Simulation summary

* B3 BeSe: hybrid DFT (HSE06) theoretical lowest direct bandgap 5.490 eV [measured: smallest direct gap = 5.5 eV (zincblende, direct gap at zone centre)]
* RbO3Cl (R3m, No. 160): GW (G₀W₀@PBE) (remark: doubtful: the step to a band edge, which was taken from another method's bands, may not hold here) theoretical lowest direct bandgap 8.725 eV
* AlYN2 (P3m1, No. 156), (0001) biaxial strain, ε = +1%: GW (G₀W₀@PBEsol) theoretical lowest direct bandgap 3.224 eV
* zinc blende Si0.5Ge0.5, biaxially strained by +1% in the (001) plane, cell otherwise fixed: BLYP theoretical lowest direct bandgap 0.481 eV
* rock salt CaSe, (001) biaxial strain, ε = +2.4%: hybrid DFT (HSE06) theoretical lowest direct bandgap 4.071 eV [measured: unstrained CaSe (Fm-3m): smallest direct gap = 4.9 eV]
* Al2BAs3 (P3m1, No. 156), constrained to the Al2BP3 lattice: SCAN theoretical lowest direct bandgap 1.055 eV
* antifluorite Li2Se: HSE06@PBE theoretical lowest direct bandgap 4.415 eV
* ScLiS2 (R-3m, No. 166), at a pressure of 4 GPa: hybrid DFT (HSE06) theoretical lowest direct bandgap 3.654 eV
* CuAu-ordered InGaP2 (P-4m2): GW (G₀W₀@PBEsol) theoretical lowest direct bandgap 1.682 eV [measured: Ga0.5In0.5P (alloy, F-43m): band gap = 1.9 eV (298 K, direct, random alloy (disordered Ga/In))]
* cubic antiperovskite Ca3NSb: HSE03 theoretical lowest direct bandgap 0.928 eV
* ordered Sc0.5Ga0.5N (P-4m2, No. 115): WC theoretical lowest direct bandgap 2.728 eV
* wurtzite ZnS, (0001) biaxial strain, ε = +0.75%: PBE0@PBE theoretical lowest direct bandgap 4.203 eV [measured: unstrained ZnS (2H, P63mc): band gap = 3.91 eV (2 K, gap at Gamma)]
* zinc-blende GaAs (F-43m): DFT (PBE) theoretical lowest direct bandgap 0.157 eV [measured: band gap = 1.42 eV (zincblende, 300 K, spectroscopic ellipsometry)]
* cubic AlP: GW (G₀W₀@PBE) theoretical lowest direct bandgap 4.162 eV [measured: smallest direct gap = 3.6 eV (cubic, 4.2 K, at Γ point)]
* 2H-SiC, at a pressure of 6 GPa: GW (G₀W₀@PBEsol) theoretical lowest direct bandgap 5.043 eV [measured: SiC (cubic, F-43m) at ambient pressure: smallest direct gap = 6.0 eV (300 K)]
* PtK2Br4 (P4/mmm, No. 123): PBE0 theoretical lowest direct bandgap 3.595 eV
* K2Te (Fm-3m), +2% uniaxial strain along [001]: HSE06@PBE theoretical lowest direct bandgap 2.865 eV
* Sr2ZnN2 (I4/mmm): DFT (LDA) theoretical lowest direct bandgap 0.724 eV
* stishovite (SiO2) (P4_2/mnm, No. 136), +1% uniaxial deformation along [110]: GW (G₀W₀@PBE) theoretical lowest direct bandgap 8.134 eV [measured: unstrained SiO2 (P42/mnm): optical gap = 8.75 eV (single crystal, 290 K, optical absorption threshold)]
* GaBAs2 (R3m, No. 160): PBE0@PBE theoretical lowest direct bandgap 1.747 eV
* RuNbSb half-Heusler: DFT (r2SCAN) theoretical lowest direct bandgap 1.764 eV
* rock salt LiCl: hybrid DFT (HSE06) theoretical lowest direct bandgap 7.947 eV [measured: band gap = 9.5 eV (rock-salt, approximate)]
* BeTe (F-43m, No. 216), at a pressure of 6 GPa: hybrid DFT (HSE06) theoretical lowest direct bandgap 4.388 eV [measured: BeTe (F-43m) at ambient pressure: smallest direct gap = 4.2 eV]
* AlBAs2 (P-4m2), +1% uniaxial strain along [100]: TPSS theoretical lowest direct bandgap 0.640 eV
* Al2YInN4 (I-4, No. 82): DFT (LDA) theoretical lowest direct bandgap 2.349 eV
* AlLiO2 (R-3m, No. 166), constrained to the LiRhO2 lattice: DFT (PBEsol) theoretical lowest direct bandgap 4.213 eV
* TiPbO3 (P4mm, No. 99), biaxially strained by +2.25% in the (001) plane, cell otherwise fixed: r2SCAN0 theoretical lowest direct bandgap 4.548 eV
* ScAlN2 (P-4m2), -0.8% biaxial strain in the (001) plane: PBE0 theoretical lowest direct bandgap 5.030 eV
* ordered Mg0.5Cd0.5Te (P-4m2, No. 115): LAK theoretical lowest direct bandgap 2.005 eV
* ordered ZnSe0.5Te0.5 (P-4m2, No. 115), (001) biaxial strain, ε = -3.6%: DFT (PBE) theoretical lowest direct bandgap 0.849 eV [measured: unstrained ZnSe0.5Te0.5 (alloy, F-43m): band gap = 2.3 eV]
* ceria (CeO2), +2% uniaxial deformation along [111]: hybrid DFT (HSE06) theoretical lowest direct bandgap 3.719 eV [measured: unstrained CeO2 (cubic fluorite, Fm-3m): smallest direct gap = 3.27 eV (powder, UV-vis absorption)]
* PbMgSe2 (R-3m): HSE06@PBE theoretical lowest direct bandgap 1.405 eV